Computed values

In experiments on ZrS3 (P21/m) at ambient pressure, the hole mass is 0.87 m_e (along b, nano-ARPES). Within rMS-RPBEl, ZrS3 in Cmcm (at 3 GPa) is found to have a directional harmonic mean hole mass ⟨1/mh*⟩⁻¹ of 1.857 m₀.
GaSbSe in Cm was studied in r2SCAN+rVV10, where its directional harmonic mean hole mass ⟨1/mh*⟩⁻¹ equals 0.707 m₀.
Within TASK, davemaoite (calcium metasilicate) in Pm-3m (uniaxial strain ∥ [001]: -4.5%, transverse dimensions constant) is found to have a directional harmonic mean hole mass ⟨1/mh*⟩⁻¹ of 0.932 m₀.
RbTlSc2S4 in P-6m2 was studied in r²SCAN, where its directional harmonic mean hole mass ⟨1/mh*⟩⁻¹ equals 0.832 m₀.
Within SOGGA, ordered SnTe0.125S0.875 in Cm is found to have a directional harmonic mean hole mass ⟨1/mh*⟩⁻¹ of 0.925 m₀.
Sn3S5Te in P31m was studied in r2SCAN+D3(BJ) (remark: doubtful), where its directional harmonic mean hole mass ⟨1/mh*⟩⁻¹ equals 5.213 m₀.
CdI2-type ytterbium(II) iodide was studied in r2SCAN+rVV10 (remark: 4f levels left out), where its directional harmonic mean hole mass ⟨1/mh*⟩⁻¹ equals 0.738 m₀.
Measurements on NiTiO3 (ilmenite, R-3) at ambient pressure find an ordered moment of 2.25 μB (for Ni). ilmenite nickel titanate (pressurized to 4 GPa) was studied in r²SCAN, where its directional harmonic mean hole mass ⟨1/mh*⟩⁻¹ equals 1.550 m₀ and its highest spin moment of any atom equals 1.635 μB.